As measured, KYTe2O6 (Pnma) has a = 13.563, b = 5.991, c = 8.56 Å (298 K, diffraction, on the paper's own axes). When KYTe2O6 [Pnma] is calculated with MS2, the cell length a is 13.563 Å, the lattice parameter b is 6.006 Å and the lattice constant c is 8.610 Å. We ran r2SCAN meta-GGA on tetragonal Ru2Ge3 and found that its energy required to separate the solid into free neutral atoms is 5.16 eV atom⁻¹. We ran optB86b-vdW on L12 TaRh3 [Pm-3m] and found that its net spin moment is 0.00 μB per atom. Experimentally, Ca2Fe2O5 (Pnma) has a formation enthalpy of -511.3 kcal/mol, or -2.4636 eV/atom (298 K). When Ca2Fe2O5 [Pnma] is calculated with r2SCAN meta-GGA, the E_form is -2.42 eV atom⁻¹. As measured, FeB (Pnma) has a volume of 8.23 Å³/atom (300 K, diffraction). We ran PBE0 on β-FeB and found that its volume is 8.8 Å³/atom. We ran rVV10 on alpha-BiB3O6 [C2] and found that its E_form is -2.26 eV atom⁻¹. Experimentally, Cr2MgO4 (Fd-3m) has a band gap of 3.47 eV (nanostructure, UV-vis absorbance). We ran HSEsol on spinel Cr2MgO4 and found that its calculated VBM–CBM gap is 4.63 eV. When LaOBr (P4/nmm) is measured, the optical gap is 5.35 eV (powder, diffuse reflectance edge). When LaOBr [P4/nmm] is calculated with SCAN, the calculated VBM–CBM gap is 4.34 eV. We ran r2SCAN+D3 on GaTi2N MAX phase and found that its elastic stiffness c33 is 319 GPa, its elastic stiffness c44 is 136 GPa and its elastic stiffness c66 is 127 GPa. When NiCl2 (R-3m) is measured, the band gap is 4.7 eV. When CdCl2-type NiCl2 [R-3m] is calculated with HSE06+D3 (remark: D3 may have made this false), the calculated VBM–CBM gap is 4.24 eV. We ran HSE06 hybrid DFT on spinel Cr2CoO4 [Fd-3m] (DFT+U geometry obtained with the r2SCAN functional) (remark: on the structure from r²SCAN+U) and found that its electronic part of the relative permittivity (ε_el) is 4.70. Experiment gives Be (P63/mmc) a C33 of 336 GPa (hexagonal, single crystal, 298 K, adiabatic), a C44 of 162.5 GPa (hcp, single crystal, 298 K) and a C66 of 132.8 GPa (hexagonal, single crystal, 298 K). When Be [P63/mmc] is calculated with DFT-LDA, the elastic stiffness c33 is 408 GPa, the elastic stiffness c44 is 175 GPa and the elastic stiffness c66 is 151 GPa. In experiments on NaClO3 (P213), the volume is 14.12 Å³/atom (diffraction). When cubic NaClO3 is calculated with r2SCANh, the volume is 13.9 Å³/atom. When LaNiO2 [P4/mmm] is calculated with revPBE+D3, the shear modulus (isotropic average) is 68.3 GPa, the E_iso is 178 GPa, the polycrystalline Poisson's ratio ν is 0.304, the elastic stiffness c11 is 304 GPa, the elastic stiffness c12 is 125 GPa and the elastic stiffness c13 is 71.6 GPa. In the lab, CaB6 (Pm-3m) shows a volume of 10.17 Å³/atom (diffraction). We ran revPBE on CaB6 [Pm-3m] and found that its volume is 10.4 Å³/atom. When RuHf (Pm-3m) is measured, the formation enthalpy is -183.6 kJ/mol (calorimetry). When CsCl-type RuHf is calculated with AM05, the E_form is -0.76 eV atom⁻¹.